1. Li₁₆TaNbP₈O (R3): PBEsol unit-cell edge length a 7.012 Å, c 29.84 Å, volumetric mass density 2.543 g/cm^3, average nearest-neighbour interatomic distance 2.335 Å, shortest Nb–neighbor distance in the first coordination shell 2.355 Å, largest Nb–ligand distance in the first coordination shell 2.365 Å
2. Tl₄V₂O₇ (P-3m1), -1% uniaxial strain parallel to [1-100]: PBE unit-cell edge length a 6.043 Å, c 7.921 Å, volumetric mass density 6.776 g/cm^3, average nearest-neighbour interatomic distance 2.013 Å, shortest V–neighbor distance in the first coordination shell 1.704 Å, largest V–ligand distance in the first coordination shell 1.814 Å; vs experiment: unstrained Tl4V2O7 (P-3m1): a = 5.939, c = 7.732 Å (293 K, diffraction); unstrained Tl4V2O7 (phase not stated): density 8.21 g/cm³ (292 K)